## orthorhombic Pd<sub>2</sub>Ga (Pnma)
optB86b-vdW results
volume: 14.7 Å³/atom
lab value: volume 14.43 Å³/atom (295 K, diffraction)

## alpha-cesium chloride (Pm-3m)
PBE+D3 results
volume: 35.3 Å³/atom
lab value: volume 34.84 Å³/atom (diffraction)

## orthorhombic Sr<sub>2</sub>Si<sub>5</sub>N<sub>8</sub> (Pmn2<sub>1</sub>)
r2SCAN+rVV10 results
volume: 12.1 Å³/atom

## K3GdF6 (P21/c)
rev-vdW-DF2 results
volume: 19.0 Å³/atom

## MoSi2-type OsAl<sub>2</sub>
LAK results
volume: 13.9 Å³/atom

## trigonal titanium dibromide (P-3m1)
optB86b-vdW results
volume: 24.3 Å³/atom

## orthorhombic CsNbB<sub>2</sub>O<sub>6</sub> (Pmn2<sub>1</sub>)
HSEsol results
volume: 14.4 Å³/atom
lab value: volume 14.58 Å³/atom (diffraction)

## cubic zirconium dodecaboride (Fm-3m)
r2SCAN+D4 results
volume: 7.7 Å³/atom
lab value: volume 7.82 Å³/atom (293 K, diffraction)

## K2AgVS4 (Fddd)
HSE06+D3 results
volume: 24.1 Å³/atom
lab value: volume 26.18 Å³/atom (diffraction)

## Ba2CuTeO6 (C2/m)
HSE06+D3 results
volume: 13.7 Å³/atom
lab value: Ba2CuTeO6 (I4/m): volume 13.50 Å³/atom (diffraction)

## ordered chalcopyrite zinc tin phosphide
r2SCAN+D4 results
volume: 22.4 Å³/atom

## demicheleite-(Cl) (bismuth sulfochloride)
DFT (PBEsol) results
volume: 25.5 Å³/atom
lab value: volume 25.33 Å³/atom (diffraction)

## alpha-Zr (P63/mmc)
PBEsol, at 300 K with vibrations, on the crystal relaxed again in that results
volume: 22.6 Å³/atom
lab value: volume 23.28 Å³/atom (diffraction)

## tetragonal ScAg<sub>2</sub> (I4/mmm)
HSE06 hybrid DFT results
volume: 18.8 Å³/atom

## huntite-type gadolinium iron borate
BLYP results
volume: 10.6 Å³/atom
lab value: volume 9.87 Å³/atom (297 K, diffraction)

## NaInTe2 (I4/mcm)
MS2 results
volume: 30.4 Å³/atom
lab value: volume 31.53 Å³/atom (diffraction)